monoclinic Mn<sub>3</sub>KO<sub>6</sub> [P2<sub>1</sub>/m] by r2SCAN => volume 14.0 Å^3/atom
trigonal Mg<sub>5</sub>Cu<sub>4</sub>S<sub>7</sub> [P-3m1] by r2SCAN => ΔE<sub>f</sub> -1.10 eV/atom
rhombohedral P<sub>4</sub>N<sub>3</sub>Cl<sub>11</sub> [R3] by r²SCAN+D4 => calculated E<sub>g</sub> (direct) 3.39 eV
cubic CaSrNH [F-43m] by PBE => volume 18.0 Å^3/atom
monoclinic RuNi<sub>2</sub>Li<sub>3</sub>O<sub>6</sub> [C2] by PBE0 => largest atomic magnetic moment 1.70 μ_B, saturation magnetisation μ_0M_s 0.00 T, E(lowest non-FM order) − E(FM) -32 meV per magnetic atom
monoclinic Fe<sub>2</sub>LaCsO<sub>5</sub> [P2<sub>1</sub>/c] by r²SCAN+U => total magnetic moment per atom 0.00 μ_B/atom
cubic MnKBO<sub>3</sub> [P2<sub>1</sub>3] by r²SCAN+U => calculated bandgap energy 2.78 eV
wurtz-stannite SnCdLi<sub>2</sub>S<sub>4</sub> by r2SCAN => D<sub>calc</sub> 3.39 g/cm^3, decomposition energy ΔE<sub>d</sub> (compound minus competing phases) -24 meV per atom, cohesive energy per atom 3.43 eV/atom
cubic Ga<sub>2</sub>Rh<sub>3</sub>RuLi<sub>2</sub> [Pn-3m] by r2SCAN => D<sub>calc</sub> 9.10 g/cm^3, cohesive energy per atom 4.32 eV/atom, N(E<sub>F</sub>) 0.74 per eV per atom
tetragonal Co<sub>4</sub>FeMnGe<sub>2</sub> [P4/mmm] by r2SCAN => largest atomic magnetic moment 3.31 μ_B, saturation magnetisation μ_0M_s 1.39 T, absolute value of the spin polarization at E<sub>F</sub> 100 %, E(lowest non-FM order) − E(FM) 118 meV per magnetic atom
triclinic KFe<sub>3</sub>O<sub>6</sub>·2H<sub>2</sub>O [P1] by r²SCAN+U => calculated bandgap energy 0.80 eV
tetragonal Ti<sub>2</sub>RbOTe<sub>2</sub> [P4/mmm], spin polarisation off by r²SCAN+rVV10 => K<sub>0</sub> 54 GPa
tetragonal Cr<sub>3</sub>CAs [I4/mcm] by r2SCAN => calculated bandgap energy 0.00 eV
rhombohedral Pt<sub>3</sub>Yb<sub>2</sub> [R-3m] by r2SCAN => calculated bandgap energy 0.00 eV
Zr2O3 [P42/nmc] by PBE => total magnetic moment per atom 0.00 μ_B/atom
RhAs2 [P21/c] by r2SCAN => D<sub>calc</sub> 8.01 g/cm^3, decomposition energy ΔE<sub>d</sub> (compound minus competing phases) -64 meV per atom, cohesive energy per atom 4.29 eV/atom; vs expt.: density = 8.127 g/cm³ (arsenopyrite, 298 K)
rhombohedral InTlS<sub>2</sub> [R-3m] by HSE06 => calculated bandgap energy 1.29 eV; vs expt.: InTlS2 (C2/c): band gap = 2.2 eV (indirect)
FeSeS [P213] by r2SCAN => modulus of rigidity 123.5 GPa, tensile modulus 285 GPa
TaRu3B [Pm-3m] by r2SCAN => D<sub>calc</sub> 12.44 g/cm^3, decomposition energy ΔE<sub>d</sub> (compound minus competing phases) 92 meV per atom, cohesive energy per atom 6.95 eV/atom, N(E<sub>F</sub>) 0.25 per eV per atom
tetragonal SnBeNa<sub>2</sub>S<sub>4</sub> [I-42m] by r²SCAN+rVV10 => ΔE<sub>f</sub> -0.99 eV/atom
orthorhombic MnCoF<sub>4</sub> [Cmmm] by HSE06 => ΔE<sub>f</sub> -2.72 eV/atom
cubic EuBa<sub>2</sub>AsO<sub>6</sub> [Fm-3m] by the Hubbard-I limit (on PBEsol, with multiplets scaled to measurement) => CT energy (filled bands → 4f) 2.8 eV, mean lanthanide oxidation state in the Hubbard-I limit 3
tetragonal SrN<sub>2</sub> [I4/mmm] by HSE06 => calculated bandgap energy 0.91 eV
tetragonal Bi<sub>2</sub>LaO<sub>4</sub>I [P4/mmm] by PBE => ΔE<sub>f</sub> -1.88 eV/atom
orthorhombic InCuLa<sub>2</sub>S<sub>5</sub> [Cmc2<sub>1</sub>] by PBE => volume 21.7 Å^3/atom
tetragonal BeMnBaAs<sub>2</sub> [P4/nmm], transition: Néel by r²SCAN+rVV10 fit to orders, mean field => T_N^MF (total-energy mapping) 1510 K
Cu3Ir4O12 [Im-3] by r2SCAN => D<sub>calc</sub> 9.55 g/cm^3, decomposition energy ΔE<sub>d</sub> (compound minus competing phases) 68 meV per atom, cohesive energy per atom 4.70 eV/atom, N(E<sub>F</sub>) 0.69 per eV per atom
Rb2CdP2O7 [P21/c] by r²SCAN+rVV10 => D<sub>calc</sub> 3.73 g/cm^3, decomposition energy ΔE<sub>d</sub> (compound minus competing phases) -18 meV per atom, cohesive energy per atom 4.85 eV/atom
rhombohedral Pt<sub>2</sub>Ni<sub>3</sub>Co<sub>3</sub> [R-3m] by PBE => D<sub>calc</sub> 12.58 g/cm^3, decomposition energy ΔE<sub>d</sub> (compound minus competing phases) 18 meV per atom, cohesive energy per atom 5.11 eV/atom, N(E<sub>F</sub>) 1.02 per eV per atom
orthorhombic Al<sub>2</sub>BeS<sub>4</sub> [Pnma] by r²SCANh => calculated bandgap energy 3.67 eV
tetragonal TiFeRb<sub>2</sub>O<sub>4</sub> [I-4] by r²SCAN+U => ΔE<sub>f</sub> -2.32 eV/atom
MgRh4Zn3 [P4/mmm] by r2SCAN => K<sub>0</sub> 175 GPa